Computed values

GGA-PBEsol gives Ga1 In2 P3 (space group P3m1) (in the In2GaAs3 lattice) a theoretical E_gap of 0.00 eV.
LDA gives Cd1 Pb3 S4 (space group R-3m) a theoretical E_gap of 0.36 eV.
HSE06@PBE gives S4 Se1 Te1 Zn6 (space group R3) a theoretical E_gap of 2.51 eV.
HSE gives tetragonal strontium tungsten oxide (pressure: 2 GPa) a theoretical E_gap of 5.85 eV.
GGA-PBEsol predicts that CdZnS2 (space group P3m1) (-2.4% uniaxial strain along [1-100]) has a theoretical E_gap of 1.24 eV.
LDA predicts that Fe1 Pd3 (space group C2/m) (in the Ni3Fe lattice) has a theoretical E_gap of 0.00 eV. As measured, unstrained Fe1 Pd3 (Pm-3m) has a band gap of 0 eV (a metal, no gap).
GW (G0W0@PBEsol) gives MgHfO3 (space group P4mm) (on the lattice of MgTiO3) a theoretical E_gap of 3.46 eV.
GW (G0W0@PBEsol) gives zinc-blende ZnS (space group F-43m) (uniaxial strain ε = +1% along [111]) a theoretical E_gap of 3.27 eV. Measurements on unstrained ZnS (β, F-43m) find a band gap of 3.66 eV.
PBE0 predicts that calcite-type ScBO3 (space group R-3c) (at 6 GPa) has a theoretical E_gap of 7.13 eV.
HSE gives TiGeO4 (space group Cmmm) a theoretical E_gap of 2.76 eV.
HSEsol gives AlIn3P4 (space group P-43m) a theoretical E_gap of 1.81 eV. In experiments on AlIn3P4 (alloy, P63mc), the band gap is 2.05 eV (nanostructure, 300 K, cathodoluminescence).
HSE06@PBE gives As1 Ga6 P5 (space group Pmm2) a theoretical E_gap of 2.08 eV.